DFT results

* tetragonal Mo5Si3 in I4/mcm, tetragonal: HSE energy of formation -0.41 eV per atom [measured: formation enthalpy -314 kJ/mol, or -0.407 eV per atom (at 298 K, by combustion calorimetry)]
* alpha-GaAgO2: rVV10 energy of formation -1.35 eV per atom
* cubic TiBr4: PBE+D3 energy of formation -1.14 eV per atom [measured: formation enthalpy -616.5 kJ/mol (powder, 298.15 K, calorimetry of the direct reaction of titanium with bromine)]
* GaCl3 in C2/m, monoclinic: r²SCANh energy of formation -1.33 eV per atom [measured: formation enthalpy -525 kJ/mol, or -1.36 eV/atom (298 K, thermochemical tables)]
* aragonite-type PbCO3: BEEF-vdW, with its ensemble's spread energy of formation -1.42 eV per atom [measured: formation enthalpy -700 kJ/mol (cerussite, 298 K)]
* Ba6Al4B14O33 in P-1, triclinic: optB88-vdW energy of formation -2.98 eV per atom
* Hf5Sn3 in P63/mcm: PBE+D3 energy of formation -0.43 eV per atom
* defect chalcopyrite In2CdTe4: vdW-DF-cx energy of formation -0.30 eV per atom
* tetragonal VCeO4 in I41/amd, tetragonal: BLYP energy of formation -3.17 eV per atom
* AlB2-type ScB2: MS2 energy of formation -0.86 eV per atom [measured: formation enthalpy -1.06 eV/atom (298 K, solute-solvent drop calorimetry)]
* ThOS in P4/nmm, tetragonal: LAK energy of formation -3.39 eV per atom
* Na2SiO3 in Cmc21, orthorhombic: revTPSS energy of formation -2.37 eV per atom [measured: formation enthalpy -1528 kJ/mol, or -2.639 eV/atom (298.16 K, crystalline)]
* cubic Laves phase Co2Ta: optB86b-vdW energy of formation -0.24 eV per atom
* Rh2Sm in Fd-3m, cubic: LAK energy of formation -0.70 eV per atom [measured: formation enthalpy -196.5 kJ/mol (direct synthesis calorimetry at 1273 K)]
* CeTe3 in Cmcm, orthorhombic: PBE+D3 energy of formation -0.98 eV per atom
* ferroelectric LiNbO3 in R3c: SCAN energy of formation -2.83 eV per atom [measured: formation enthalpy -1342 kJ/mol (rhombohedral, powder, 298 K, oxide melt solution calorimetry with thermochemical cycle)]